Computed values

With r2SCAN+SOC, we obtain for TaWN2 (Imm2) a formation energy of -0.75 eV per atom.

Calculations on Sr2SnO4 (P42/ncm) (+1.2% biaxial strain in the (001) plane) with PET-OMAD-S (machine-learned potential) yield an energy relative to the unstrained cell of 2.126 meV/atom and a mean in-plane stress, positive in tension of 1.893 GPa.

Calculations on LiHg2GaSe4 (I-4) with HSE06 hybrid DFT yield a calculated band gap of 1.49 eV.

Calculations on SrFe2S6 (P-31m) with MN12-SX yield a calculated band gap of 0.00 eV.

With r2SCANh, we obtain for SC16 GaAs a volume of 20.9 Å³ per atom. In experiments on GaAs (F-43m), the volume is 22.59 Å³/atom (diffraction).

With rev-vdW-DF2, we obtain for AlBr2I (C2/m) a bulk modulus of 20 GPa.

With N12, we obtain for Ir2Ta (Pnma) a density of states within about 0.4 eV of the Fermi level of 0.565 states/eV per atom.

Calculations on Mg7Se5Te2 (R3m) (-1% uniaxial strain along [11-20]) with DFT (PBEsol) yield a calculated band gap of 1.43 eV.

With PBEsol+DMFT, we obtain for YRu3AlSn (P6_3/mmc) a largest lasting moment of a d shell in the paramagnet of 0.268 μB, a largest instantaneous moment of a d shell of 1.514 μB and a mass enhancement of the quasiparticles of 1.330.

Calculations on CrHfF6 (I4/mmm) (under an applied pressure of 9 GPa) with PBEsol+DMFT yield a largest lasting moment of a d shell in the paramagnet of 3.911 μB and a largest instantaneous moment of a d shell of 3.933 μB.

With DFT (PBEsol), we obtain for Ag12Ga3Sn (P4/mmm) a density of states within about 0.4 eV of the Fermi level of 0.312 states/eV per atom.

Calculations on Ag6InSn (P-6m2) with PET-OMAD-S (machine-learned potential) (remark: without LO-TO splitting) yield a highest zone-center phonon of 164 cm⁻¹.

Calculations on NpAlGa (P6/mmm) (+3.6% biaxial (0001) strain at constant perpendicular cell length) with PET-OMat-S (machine-learned potential) yield an energy relative to the unstrained cell of 25.94 meV/atom and a mean in-plane stress, positive in tension of 5.502 GPa.

Calculations on Nb4Al3Mo2 (P-3m1) with HSE06 hybrid DFT yield a calculated band gap of 0.00 eV.

Calculations on BaAl4Se7 (C2/c) with MACE-MPA-0 (machine-learned potential) yield a shear modulus (Hill average) of 14.07 GPa, a Young's modulus (Hill average) of 36.74 GPa, a Poisson's ratio (Hill average) of 0.306, a longitudinal speed of sound in a polycrystal of 3.668 km/s, a transverse speed of sound in a polycrystal of 1.940 km/s and an elastic Debye temperature of 208.9 K.

Calculations on PtCoAl (Pnma) with EAM (force field) yield a lowest optical phonon at the zone centre (negative if imaginary) of 53.61 cm⁻¹.

With SG4, we obtain for RuNi3Ge2Si2 (Amm2) (-2% uniaxial deformation along [010]) a density of states within about 0.2 eV of the Fermi level of 0.235 states/eV per atom.

Calculations on IrPtNi4Al6 (I4mm) with OFR2 yield a density of states within about 0.4 eV of the Fermi level of 0.430 states/eV per atom.

With mTASK, we obtain for cubic Mg2Ge (+1% uniaxial deformation along [001]) a median energy of the optical transitions of 4.382 eV.

Calculations on Ta2O5 (C2/m) (under an applied pressure of 12 GPa) with TPSSh yield an onset of strong absorption (10 per μm) of 4.269 eV, a reflectance at 589 nm of 14.79 %, a refractive index at 589 nm of 2.250, an extinction coefficient at 589 nm of 0.000, a refractive index at 193 nm of 2.183 and an extinction coefficient at 193 nm of 1.155. Experimentally, Ta2O5 (phase not stated) at ambient pressure has a refractive index of 2.28 (at 400 nm).

With AM05, we obtain for Cs2CrClBr5 (I4mm) (+2.4% biaxial (001) strain at constant perpendicular cell length) a magnetic moment of 0.25 μB per atom.

With DFT-LDA, we obtain for TiNb2Si2 (P4/mbm) (under biaxial strain of -0.75% in the (001) plane) a density of states within about 0.2 eV of the Fermi level of 0.287 states/eV per atom.

With PET-MAD-S 1.6 (machine-learned potential), we obtain for Ba2IrCuZn4 (Amm2) a lowest optical phonon at the zone centre (negative if imaginary) of 50.10 cm⁻¹.

With HSE06 hybrid DFT, we obtain for Al4Ni3Ag (P-4m2) (+1.6% uniaxial strain along [001], other dimensions held) a density of states within about 0.2 eV of the Fermi level of 0.226 states/eV per atom.